DFT results

PBE run on EuAgAs (P63/mmc) finished: atomic volume = 23.9 Å³ per atom [measured: volume 23.86 Å³/atom (diffraction)]
r2SCAN run on TaCaO3 (Pnma, #62) finished: volumetric mass density = 7.32 g/cm³, energy above the lowest-energy combination of other phases = 107 meV atom⁻¹, crystal binding energy relative to isolated atoms = 6.80 eV per atom, DOS(EF) = 0.31 per eV per atom
r2SCAN run on HfPa3S4 (Pm-3m, #221) finished: volumetric mass density = 10.43 g/cm³, energy above the lowest-energy combination of other phases = 94 meV atom⁻¹, crystal binding energy relative to isolated atoms = 6.29 eV per atom, DOS(EF) = 1.05 per eV per atom
PBE run on TaCs3Te4 (Cmc21, #36) finished: magnetic moment per atom = 0.00 μB per atom
PBE run on TaHfSi (P4/nmm, #129) finished: atomic volume = 17.9 Å³ per atom
r2SCAN+rVV10 run on Be2BaP2 (I4/mmm, #139) finished: volumetric mass density = 4.03 g/cm³, energy above the lowest-energy combination of other phases = -175 meV atom⁻¹, crystal binding energy relative to isolated atoms = 4.30 eV per atom
PBE run on Pd2NpSb2 (I4/mmm, #139) finished: formation energy from the elements = -0.37 eV per atom
r2SCAN run on Mn2CaAs2 (P-3m1, #164) finished: B0 = 58 GPa
r2SCAN run on Ir4BaGe4 (I4/m, #87) finished: volumetric mass density = 11.55 g/cm³, energy above the lowest-energy combination of other phases = 111 meV atom⁻¹, crystal binding energy relative to isolated atoms = 5.54 eV per atom, DOS(EF) = 0.42 per eV per atom
r2SCAN run on B2SeS (R3m) finished: atomic volume = 15.8 Å³ per atom
PBE run on In2BaSe4 (Cccm, #66) finished: magnetic moment per atom = 0.00 μB per atom
r2SCAN run on AlSc2Si2 (C2/c, #15) finished: formation energy from the elements = -0.71 eV per atom
r2SCAN+rVV10 run on ReVO6 (P1, #1) finished: formation energy from the elements = -2.01 eV per atom
r2SCAN run on CrFeNa2S4 (P2/c, #13) finished: formation energy from the elements = -1.05 eV per atom
r2SCAN+rVV10 run on sulfur trioxide (P21/c, #14) finished: calculated smallest direct gap = 6.21 eV
r2SCAN run on AuCuI2 (P3121, #152) finished: formation energy from the elements = -0.12 eV per atom
r2SCAN run on FeLiS2 (I-42d, #122) finished: maximum local moment m_max = 3.44 μ_B, saturation magnetic polarisation Js = 0.00 T, ferromagnetic stabilization energy relative to the lowest competing magnetic order = -489.8 meV per magnetic atom
r2SCAN+rVV10 run on SnAg2Rb2Te4 (P2/c, #13) finished: volumetric mass density = 5.45 g/cm³, energy above the lowest-energy combination of other phases = 8 meV atom⁻¹, crystal binding energy relative to isolated atoms = 2.99 eV per atom
r2SCAN run on Cs3Fe4(PO4)4 (P-4) (remark: the magnetic order is undecided) finished: maximum local moment m_max = 3.39 μ_B, saturation magnetic polarisation Js = 0.40 T, abs(P(EF)) = 100 %
PBE run on MnNiF4 (Cmmm, #65) finished: formation energy from the elements = -2.02 eV per atom
PBE run on Sc4SnS3 (P-6m2) finished: B0 = 89 GPa
PBEsol run on CoAlSi (Pnma) finished: magnetic moment per atom = 0.00 μB per atom
r2SCAN run on TaTlSe2 (P-6m2, #187) finished: atomic volume = 25.1 Å³ per atom
r2SCAN run on half-Heusler SnCoTa finished: formation energy from the elements = -0.25 eV per atom